Ga1 In1 Pd4 Sc1 Zn1 in #71 / r²SCAN / calculated energy gap 0.00 eV
O7 Pb1 Ti3 in #11 / evGW0@PBEsol / calculated energy gap 4.42 eV
Ag2 Cu3 Ir1 Ni6 in #71 / PBEsol+DMFT / calculated energy gap 0.00 eV
Cl6 Ge1 Rb1 Sc1 in #149 / HSE06 / calculated energy gap 4.41 eV
Ta2Nb4CN5 in C2/m / HSE06 / calculated energy gap 0.00 eV
Ba2 Sn1 Zn1 (010) in #11, slab thickness = 14.4 Å / PBEsol / calculated energy gap 0.00 eV
O8 Pb1 Sn5 in #10 / HSE06 / calculated energy gap 0.61 eV
Al3 Ga2 P3 Sb2 (010) in #44, slab thickness = 10.1 Å / HSE06 / calculated energy gap 0.86 eV
MgNi2Cu3 in R-3m, (0001) surface, 12.5 Å film / HSEsol / calculated energy gap 0.00 eV
Ca1 Ir3 Ti2 in #123 / OFR2 / calculated energy gap 0.00 eV
Cu2 Fe1 Pt1 (110) in #99, slab thickness = 7.6 Å / HSE06 / calculated energy gap 0.00 eV
Hg1 O4 Sr2 Zn1 in #10 / DD-RSH-CAM / calculated energy gap 5.43 eV
Ba1 Cl1 O2 Sb1 in #63 / sX-LDA / calculated energy gap 3.52 eV
Lu1 O4 V1 (001) in #13, slab thickness = 5.1 Å / HSE06 / calculated energy gap 4.54 eV [expt.: bulk Lu1 O4 V1 (I41/amd): band gap 3.87 eV (luminescence excitation spectra)]
Mo2 Nb3 W3 (100) in #71, slab thickness = 9.0 Å / PBEsol / calculated energy gap 0.00 eV
Co1 P1 Te1 (010) in #14, slab thickness = 8.7 Å / HSE06 (remark: doubtful: the run may have ended in a false, metastable or unconverged electronic or spin state) / calculated energy gap 0.00 eV
Hf5 Ir6 Mg1 (001) in #71, slab thickness = 6.5 Å / HSE06 / calculated energy gap 0.00 eV
Fe4ZnGa in C2/m, (110) surface, 7.0 Å film / HSE06 / calculated energy gap 0.00 eV
Pt5 Sc1 Zn4 (101) in #123, slab thickness = 11.4 Å / SOGGA / calculated energy gap 0.00 eV
Al2 As4 Ga1 In2 Sb1 in #44 / mTASK / calculated energy gap 1.69 eV
Ba2Au in Fd-3m / PBEsol / calculated energy gap 0.00 eV
NaTaN2 in I-42d / TASK / calculated energy gap 3.81 eV
F6 Ga1 Y1 (001) in #225, slab thickness = 12.2 Å / HSE06 / calculated energy gap 7.31 eV
Ba1 O6 Pb1 Sn1 Ti1 in #47 / PBEsol / calculated energy gap 2.53 eV